With vdW-DF3-opt1, we obtain for an As substitutional on O (As$_{\mathrm{O}}$) in rhombohedral LN [R3c] (1 in 24) (remark: doubtful: the cells may differ in a second way, such as a distortion that only some of them made, so their differences needn't come from the stated change) a calculated largest gap near E$_{F}$ of 1.464 eV and a calculated HOMO-LUMO energy gap ΔE$_{HL}$ of 0.000 eV. Experimentally, undoped LiNbO3 (ferroelectric, congruent, R3c) has an optical gap of 3.94 eV (UV-VIS absorption).
Calculations on a neutral vacancy on the Zr sublattice (V$_{\mathrm{Zr}}$) (next to 1 S, 4 Se and 1 Te) in a sheet of Zr$_{3}$S$_{2}$Se$_{3}$Te (27-atom cell) with HSE06 yield a calculated largest gap near E$_{F}$ of 1.600 eV and a calculated HOMO-LUMO energy gap ΔE$_{HL}$ of 1.600 eV.